DFT results

According to HSEsol, cubic Li3Bi has an enthalpy of formation of -0.65 eV atom⁻¹. Measurements on it find a formation enthalpy of -224 kJ/mol (BiF3 type (D0_3), 298 K).
According to r2SCAN+rVV10, CuMnTe2 (I-42d) has an enthalpy of formation of -0.26 eV atom⁻¹.
According to r²SCAN, AgCaF4 (I4/mcm) has an enthalpy of formation of -2.80 eV atom⁻¹.
At the r²SCAN level, tetragonal SrEuCl2F2 (P4/nmm) shows an enthalpy of formation of -3.56 eV atom⁻¹.
At the r2SCAN+U level, Li2NiTiO4 (I4/mmm) shows an enthalpy of formation of -2.38 eV atom⁻¹.
According to GGA-PBE, BaNd2ZnS5 (I4/mcm) has an enthalpy of formation of -1.80 eV atom⁻¹.
According to HSE, CrVO4-type InPO4 has an enthalpy of formation of -2.13 eV atom⁻¹.
According to HSE, rhombohedral Ca2NBr (R-3m) has an enthalpy of formation of -1.46 eV atom⁻¹.
According to r2SCAN+rVV10, tetragonal CdSb2 (I4122) has an enthalpy of formation of -0.04 eV atom⁻¹.
According to r2SCAN+rVV10, LuTeF (Pnma) has an enthalpy of formation of -2.81 eV atom⁻¹.
At the rev-vdW-DF2 level, trigonal AcAlI (P-3m1) shows an enthalpy of formation of -0.97 eV atom⁻¹.
According to r2SCAN+U, orthorhombic AcCoO3 (Imma) has an enthalpy of formation of -2.55 eV atom⁻¹.
At the r²SCAN level, RbCdP7 (P-3) shows an enthalpy of formation of -0.26 eV atom⁻¹.
At the r²SCAN level, cubic BiIrSe (P213) shows an enthalpy of formation of -0.32 eV atom⁻¹.
At the r2SCAN+rVV10 level, tetragonal CrNbO4 (I41md) shows an enthalpy of formation of -2.76 eV atom⁻¹.
According to GGA-PBEsol, monoclinic Na4Zr5S11 (P2/m) has an enthalpy of formation of -1.54 eV atom⁻¹.
At the r2SCAN+U level, rhombohedral CrTi(BO3)2 (R-3) shows an enthalpy of formation of -2.76 eV atom⁻¹.
At the HSE level, rhombohedral Pa8Ni6In (R-3) shows an enthalpy of formation of -0.26 eV atom⁻¹.
According to r²SCAN, triclinic MnFe2NbO6 (P1) has an enthalpy of formation of -2.11 eV atom⁻¹.
At the GGA-PBE level, NaTiSi2O6 (C2/c) shows an enthalpy of formation of -2.67 eV atom⁻¹.
At the r2SCAN+U level, triclinic Cr2VO5 (P-1) shows an enthalpy of formation of -2.40 eV atom⁻¹.
According to r2SCAN+rVV10, Sn2P2S6 (P21/c) has an enthalpy of formation of -0.42 eV atom⁻¹.
At the DFT-LDA level, hexagonal RuNb3S6 (P6322) shows an enthalpy of formation of -1.20 eV atom⁻¹.
According to r2SCANh, hexagonal CsF (P63/mmc) has an enthalpy of formation of -2.83 eV atom⁻¹. Experiment gives CsF (Fm-3m) a formation enthalpy of -553.4 kJ/mol (298.15 K, evaluated thermochemical data).
According to r2SCAN+D4, trigonal As3O3Br3 (P-31m) has an enthalpy of formation of -0.86 eV atom⁻¹.
According to r²SCAN, orthorhombic WRe2Ni2Os (Pmma) has an enthalpy of formation of -0.01 eV atom⁻¹.
At the HSE level, hexagonal BaAgBi (P63/mmc) shows an enthalpy of formation of -0.80 eV atom⁻¹.
At the r²SCAN level, LaNbC2 (P63/mmc) shows an enthalpy of formation of -0.36 eV atom⁻¹.
According to r2SCAN+rVV10, tetragonal Cs2KBiBr6 (I4/m) has an enthalpy of formation of -1.59 eV atom⁻¹.
According to r²SCAN, trigonal LaNi2Al2 (P-3m1) has an enthalpy of formation of -0.28 eV atom⁻¹.
At the r²SCAN level, hexagonal Li3Ba2Ca (P63/mmc) shows an enthalpy of formation of 0.03 eV atom⁻¹.
According to r2SCAN+rVV10, hexagonal ErHTe (P-6m2) has an enthalpy of formation of -1.34 eV atom⁻¹.